First-principles data

Q: What does Boltzmann equation in r2SCAN give for O4ScY (space group No. 11)?
A: The share of the lattice thermal conductivity that is tunnelling between modes at 300 K by the Boltzmann equation in r2SCAN is 2.85 %, the ratio of the best direction's lattice thermal conductivity to the worst's at 300 K by the Boltzmann equation in r2SCAN is 1.25, the lattice thermal conductivity in its worst direction at 300 K by the Boltzmann equation in r2SCAN is 10.65 W/(m K), the mean width of the phonons, as a share of their frequency, at 300 K by the Boltzmann equation in r2SCAN is 1.25 % and the mean lattice thermal conductivity in r2SCAN at 300 K is 11.72 W/(m K).

Task: estimate the Boltzmann equation in r2SCAN result for sulvanite-type copper tantalum telluride.
Answer: share of the lattice thermal conductivity that is tunnelling between modes at 300 K by the Boltzmann equation in r2SCAN 0.99 %, ratio of the best direction's lattice thermal conductivity to the worst's at 300 K by the Boltzmann equation in r2SCAN 1.00, lattice thermal conductivity in its worst direction at 300 K by the Boltzmann equation in r2SCAN 4.38 W/(m K), mean width of the phonons, as a share of their frequency, at 300 K by the Boltzmann equation in r2SCAN 1.30 %, mean lattice thermal conductivity at 300 K by the Boltzmann equation in r2SCAN 4.38 W/(m K) and mean lattice thermal conductivity in r2SCAN at 300 K in grains of 20 nm 1.2 W/(m K)

Task: estimate the Boltzmann equation in r2SCAN+rVV10 result for BiInTe (space group No. 62).
Answer: share of the lattice thermal conductivity that is tunnelling between modes at 300 K by the Boltzmann equation in r2SCAN 1.76 %, ratio of the best direction's lattice thermal conductivity to the worst's at 300 K by the Boltzmann equation in r2SCAN 3.66, lattice thermal conductivity in its worst direction at 300 K by the Boltzmann equation in r2SCAN 1.15 W/(m K), mean width of the phonons, as a share of their frequency, at 300 K by the Boltzmann equation in r2SCAN 1.03 % and mean lattice thermal conductivity in r2SCAN with dispersion forces at 300 K 2.4 W/(m K)

Task: estimate the Boltzmann equation in r2SCAN result for Ca2CdO3 (space group No. 164).
Answer: share of the lattice thermal conductivity that is tunnelling between modes at 300 K by the Boltzmann equation in r2SCAN 3.35 %, ratio of the best direction's lattice thermal conductivity to the worst's at 300 K by the Boltzmann equation in r2SCAN 1.69, lattice thermal conductivity in its worst direction at 300 K by the Boltzmann equation in r2SCAN 5.66 W/(m K), mean width of the phonons, as a share of their frequency, at 300 K by the Boltzmann equation in r2SCAN 2.21 %, mean lattice thermal conductivity at 300 K by the Boltzmann equation in r2SCAN 8.27 W/(m K) and mean lattice thermal conductivity in r2SCAN at 300 K in grains of 20 nm 4.11 W/(m K)

Task: estimate the Boltzmann equation in r2SCAN+rVV10 result for carbon (space group No. 71).
Answer: share of the lattice thermal conductivity that is tunnelling between modes at 300 K by the Boltzmann equation in r2SCAN 0.21 %, mean width of the phonons, as a share of their frequency, at 300 K by the Boltzmann equation in r2SCAN 0.13 %, mean lattice thermal conductivity at 300 K by the Boltzmann equation in r2SCAN 82.71 W/(m K) and mean lattice thermal conductivity in r2SCAN with dispersion forces at 300 K in grains of 20 nm 6.37 W/(m K)
When C (diamond, Fd-3m) is measured, the thermal conductivity is 2000 W/(m K).

Q: What does Boltzmann equation in r2SCAN give for SrTa2O6 (space group Pnma)?
A: The share of the lattice thermal conductivity that is tunnelling between modes at 300 K by the Boltzmann equation in r2SCAN is 10.95 % and the mean width of the phonons, as a share of their frequency, at 300 K by the Boltzmann equation in r2SCAN is 2.05 %.

Q: What does Boltzmann equation in r2SCAN give for CuInMg2Se4 (space group No. 8)?
A: The share of the lattice thermal conductivity that is tunnelling between modes at 300 K by the Boltzmann equation in r2SCAN is 3.00 %, the ratio of the lattice thermal conductivity in r2SCAN at 300 K in the best direction to that in the worst is 1.38, the lattice thermal conductivity in r2SCAN at 300 K in the worst direction is 3.20 W/(m K), the mean width of the phonons, as a share of their frequency, in r2SCAN at 300 K is 2.5 % and the mean lattice thermal conductivity at 300 K by the Boltzmann equation in r2SCAN is 3.84 W/(m K).

Q: What does Boltzmann equation in r2SCAN give for Ca3MgTe4 (space group No. 65)?
A: The share of the lattice thermal conductivity that is tunnelling between modes at 300 K by the Boltzmann equation in r2SCAN is 5.46 %, the ratio of the best direction's lattice thermal conductivity to the worst's at 300 K by the Boltzmann equation in r2SCAN is 1.13, the lattice thermal conductivity in r2SCAN at 300 K in the worst direction is 3.50 W/(m K), the mean width of the phonons, as a share of their frequency, at 300 K by the Boltzmann equation in r2SCAN is 5.01 % and the mean lattice thermal conductivity at 300 K by the Boltzmann equation in r2SCAN is 3.73 W/(m K).

Q: What does Boltzmann equation in r2SCAN+rVV10 give for perovskite CaZrS3 (space group Pnma)?
A: The share of the lattice thermal conductivity that is tunnelling between modes at 300 K by the Boltzmann equation in r2SCAN is 16.34 %, the ratio of the best direction's lattice thermal conductivity to the worst's at 300 K by the Boltzmann equation in r2SCAN is 1.11, the lattice thermal conductivity in its worst direction at 300 K by the Boltzmann equation in r2SCAN is 2.17 W/(m K), the mean width of the phonons, as a share of their frequency, at 300 K by the Boltzmann equation in r2SCAN is 2.93 % and the mean lattice thermal conductivity in r2SCAN with dispersion forces at 300 K is 2.3 W/(m K).

Q: What does Boltzmann equation in r2SCAN give for zinc tungstate (space group No. 13)?
A: The share of the lattice thermal conductivity that is tunnelling between modes at 300 K by the Boltzmann equation in r2SCAN is 8.38 %, the ratio of the best direction's lattice thermal conductivity to the worst's at 300 K by the Boltzmann equation in r2SCAN is 2.49, the lattice thermal conductivity in its worst direction at 300 K by the Boltzmann equation in r2SCAN is 2.59 W/(m K), the mean width of the phonons, as a share of their frequency, at 300 K by the Boltzmann equation in r2SCAN is 2.50 % and the mean lattice thermal conductivity at 300 K by the Boltzmann equation in r2SCAN is 4.39 W/(m K).
Experimentally, it has a thermal conductivity of 3.17 W/(m K) (along b, 300 K, steady-state longitudinal heat flow).

Q: What does Boltzmann equation in r2SCAN+rVV10 give for Sb2TeCl (space group R-3m)?
A: The share of the lattice thermal conductivity that is tunnelling between modes at 300 K by the Boltzmann equation in r2SCAN is 8.32 %, the ratio of the best direction's lattice thermal conductivity to the worst's at 300 K by the Boltzmann equation in r2SCAN is 5.52, the lattice thermal conductivity in its worst direction at 300 K by the Boltzmann equation in r2SCAN is 0.42 W/(m K), the mean width of the phonons, as a share of their frequency, at 300 K by the Boltzmann equation in r2SCAN is 4.45 % and the mean lattice thermal conductivity in r2SCAN with dispersion forces at 300 K is 1.7 W/(m K).

Task: estimate the Boltzmann equation in r2SCAN result for MgSe4Y2 spinel.
Answer: share of the lattice thermal conductivity that is tunnelling between modes at 300 K by the Boltzmann equation in r2SCAN 3.17 %, ratio of the best direction's lattice thermal conductivity to the worst's at 300 K by the Boltzmann equation in r2SCAN 1.00, lattice thermal conductivity in its worst direction at 300 K by the Boltzmann equation in r2SCAN 5.96 W/(m K), mean width of the phonons, as a share of their frequency, at 300 K by the Boltzmann equation in r2SCAN 1.05 % and mean lattice thermal conductivity at 300 K by the Boltzmann equation in r2SCAN 5.96 W/(m K)

Task: estimate the Boltzmann equation in r2SCAN result for CaCd2As2 (space group P-3m1).
Answer: share of the lattice thermal conductivity that is tunnelling between modes at 300 K by the Boltzmann equation in r2SCAN 5.70 %, ratio of the best direction's lattice thermal conductivity to the worst's at 300 K by the Boltzmann equation in r2SCAN 1.21, lattice thermal conductivity in its worst direction at 300 K by the Boltzmann equation in r2SCAN 2.09 W/(m K), mean width of the phonons, as a share of their frequency, at 300 K by the Boltzmann equation in r2SCAN 3.79 % and mean lattice thermal conductivity in r2SCAN at 300 K 2.4 W/(m K)

Task: estimate the Boltzmann equation in r2SCAN result for HgO4Y2 (space group No. 12).
Answer: share of the lattice thermal conductivity that is tunnelling between modes at 300 K by the Boltzmann equation in r2SCAN 7.01 %, ratio of the best direction's lattice thermal conductivity to the worst's at 300 K by the Boltzmann equation in r2SCAN 1.40, lattice thermal conductivity in its worst direction at 300 K by the Boltzmann equation in r2SCAN 3.86 W/(m K), mean width of the phonons, as a share of their frequency, at 300 K by the Boltzmann equation in r2SCAN 2.23 % and mean lattice thermal conductivity in r2SCAN at 300 K 4.79 W/(m K)

Task: estimate the Boltzmann equation in r2SCAN result for Cs2Se3Sn (space group No. 12).
Answer: share of the lattice thermal conductivity that is tunnelling between modes at 300 K by the Boltzmann equation in r2SCAN 34.05 %, ratio of the best direction's lattice thermal conductivity to the worst's at 300 K by the Boltzmann equation in r2SCAN 1.67, lattice thermal conductivity in its worst direction at 300 K by the Boltzmann equation in r2SCAN 0.21 W/(m K), mean width of the phonons, as a share of their frequency, at 300 K by the Boltzmann equation in r2SCAN 7.82 % and mean lattice thermal conductivity at 300 K by the Boltzmann equation in r2SCAN 0.29 W/(m K)

Q: What does Boltzmann equation in r2SCAN+rVV10 give for Bi3InSe6 (space group R3m)?
A: The share of the lattice thermal conductivity that is tunnelling between modes at 300 K by the Boltzmann equation in r2SCAN is 17.13 %, the mean width of the phonons, as a share of their frequency, at 300 K by the Boltzmann equation in r2SCAN is 5.36 % and the mean lattice thermal conductivity at 300 K by the Boltzmann equation in r2SCAN is 1.00 W/(m K).